First-principles data

We ran MS-B86bl on the magnesium niobium antimonide MgNbSb [P4/nmm] and found that its formation energy per atom is -0.29 eV per atom. We ran M06-2X on ordered Ge₀.₁₂₅Si₀.₈₇₅ [Pmm2] (+3% uniaxial strain along [001]) and found that its calculated minimum direct band gap is 3.388 eV. We ran revTPSS on the rubidium chromium sulfide RbCrS₂ [R3m] and found that its magnetization M is 0.75 μB/atom. When SnGeSeTe [P4mm] (at 3 GPa) is calculated with WC, the atomic volume is 26.1 Å³/atom. We ran r2SCAN+D3(BJ) on RbLiI2 [Cmcm] (remark: doubtful) and found that its harmonic average of the effective mass of holes over crystal directions is 0.884 m₀. When Cd₅SnS₄Te₂ [P3m1] (on the lattice of Cd5ZnS4Te2) is calculated with DFT-r2SCAN, the calculated minimum direct band gap is 0.618 eV. We ran MACE-MPA-0 (machine-learned potential) on intermetallic ZrV₂Al₂ [P4/mbm] and found that its single-crystal elastic constant C44 is 75.97 GPa, its Poisson's ratio (Voigt–Reuss–Hill average) is 0.351, its longitudinal wave velocity of the polycrystalline aggregate is 6.092 km s⁻¹, its transverse acoustic velocity vT in polycrystalline form is 2.915 km s⁻¹ and its elastic Debye temperature θD is 383.8 K. We ran DFT-HSE06 on the barium lithium oxide Ba₂LiO₃ [Immm] and found that its calculated bandgap is 0.00 eV. We ran r2SCAN+SOC on Fr₂AsOCl₄F [I4mm] and found that its atomic volume is 29.5 Å³/atom. We ran HISS on the gallium aluminum nitride GaAl₂N₃ [Cmc2₁] and found that its calculated bandgap is 5.74 eV. As measured, GaAl2N3 (alloy, P63mc) has a band gap of 4.87 eV (film, optical transmittance and reflectance). We ran DFT (LDA) on Ga₃AlAsP₃ [Pmm2] and found that its highest phonon frequency at q = 0 for the cell used in the calculation is 426.7 1/cm. We ran DFT-HSE06 on Sr₂Ag₂PAs [P-6m2] and found that its atomic volume is 24.3 Å³/atom. We ran DFT (LDA) on the barium scandium ruthenium oxide Ba₂ScRuO₆ [Fm-3m] (remark: not the ground state) and found that its average DOS within approximately ±0.2 eV of the Fermi level is 0.503 states/eV per atom, its spin polarization near the Fermi level is 25.37 % and its largest on-site spin moment is 1.154 Bohr magnetons. In experiments on Ba2ScRuO6 (Fm-3m), the ordered moment is 2.04 μB (for Ru, 3 K, neutron powder diffraction). When intermetallic NbSn [P2₁3] is calculated with DFT-HSE06, the calculated bandgap is 0.00 eV. We ran DFT-HSE06 on the calcium rhodium phosphide CaRhP [I4₁md] and found that its formation energy per atom is -1.12 eV per atom. We ran LDA (VWN) on EuAgBi [P63mc] and found that its magnetization M is 2.33 μB/atom. We ran PET-MAD-S 1.6 (machine-learned potential) on Zr2Bi [I4/mmm] and found that its single-crystal elastic constant C44 is 22.44 GPa, its Poisson's ratio (Voigt–Reuss–Hill average) is 0.357, its longitudinal wave velocity of the polycrystalline aggregate is 3.736 km s⁻¹, its transverse acoustic velocity vT in polycrystalline form is 1.760 km s⁻¹ and its elastic Debye temperature θD is 204.3 K. When Hf2VSSe5 [P3m1] (on the lattice of Hf2SnSSe5) is calculated with r2SCAN+rVV10, the magnetization M is 0.11 μB/atom. We ran r2SCAN+D3(BJ)-ATM on Ca₃GeO₅ [P-43m] and found that its atomic volume is 14.2 Å³/atom. We ran PBEsol+D3 on ordered Mg₀.₅Hg₀.₅Se [P-4m2] (remark: doubtful: it relaxed to a cell whose proportions differ from the given one's by over 8%) and found that its atomic volume is 26.2 Å³/atom. When the magnesium niobium oxide Mg₅NbO₆ [C2/m] is calculated with DFT-r2SCAN (remark: doubtful: a missing or small moment may come from starting with too little spin, or none), the mass density is 4.387 g/cc, the ⟨dNN⟩ is 2.076 Å, the a-axis length is 5.260 Å, the lattice constant b is 9.080 Å, the c is 5.233 Å and the β (conventional cell) is 109.9 deg. We ran MACE-MPA-0 (machine-learned potential) on the nickel molybdenum selenide NiMo₃Se₈ [R-3] and found that its bulk modulus K is 97 GPa. When Ni4GaAs3 [P-6m2] is calculated with DFT-PBEsol, the average DOS within approximately ±0.2 eV of the Fermi level is 0.565 states/eV per atom, the polycrystalline shear modulus in the Voigt-Reuss-Hill approximation is 53.49 GPa, the VRH Young's modulus is 143.8 GPa, the single-crystal elastic constant C11 is 204.1 GPa, the single-crystal elastic constant C12 is 134.4 GPa and the single-crystal elastic constant C13 is 119.5 GPa. We ran PET-MAD-S 1.6 (machine-learned potential) on intermetallic Pt₂AgAu [P2/m] (+2% biaxial strain in the (001) plane) and found that its atomic volume is 16.5 Å³/atom. We ran DFT-HSE06 on TiN [P-6m2] (on the lattice of MoN) and found that its magnetization M is 0.47 μB/atom. When Ga₃AlAsBi₃ [Pmm2] is calculated with PET-OMat-S (machine-learned potential), the atomic volume is 30.9 Å³/atom. We ran DFT-HSE06 on intermetallic NiCu₄ [I4/m] (+2.4% biaxial strain in the (001) plane) and found that its calculated bandgap is 0.00 eV. Experiment gives unstrained Cu0.8Ni0.2 (alloy) a band gap of 0 eV (metallic, no gap). We ran DFT-PBEsol on stannite copper zinc silicon sulfide (remark: without LO-TO splitting) and found that its maximum zone-center phonon frequency (no LO-TO splitting) is 496 1/cm. When NaInI4 [I-4] is calculated with DFT-r2SCAN, the harmonic average of the effective mass of holes over crystal directions is 1.308 m₀. When the rubidium sodium indium chloride Rb₂NaInCl₆ [Fm-3m] is calculated with GW (G0W0 from HSE06), the photon energy at which the absorption coefficient reaches 10 μm⁻¹ is 7.398 eV, the R(589 nm) is 5.208 %, the n at 589 nm is 1.591, the extinction coefficient k at 589 nm is 0.000, the n at 193 nm is 1.777 and the extinction coefficient k at 193 nm is 0.000. When the magnesium yttrium zinc germanide MgYZnGe₂ [P3m1] is calculated with MACE-MPA-0 (machine-learned potential), the single-crystal elastic constant C44 is 32.62 GPa, the Poisson's ratio (Voigt–Reuss–Hill average) is 0.279, the longitudinal wave velocity of the polycrystalline aggregate is 4.881 km s⁻¹, the transverse acoustic velocity vT in polycrystalline form is 2.702 km s⁻¹ and the elastic Debye temperature θD is 319.1 K. When Y₂HfTiN₂O₄ [C2] is calculated with DFT-PBEsol, the harmonic average of the effective mass of holes over crystal directions is 1.114 m₀, the polycrystalline shear modulus in the Voigt-Reuss-Hill approximation is 89.30 GPa, the VRH Young's modulus is 231.3 GPa, the highest phonon frequency at q = 0 for the cell used in the calculation is 861.5 1/cm, the Poisson's ratio (Voigt–Reuss–Hill average) is 0.295 and the longitudinal wave velocity of the polycrystalline aggregate is 6.722 km s⁻¹.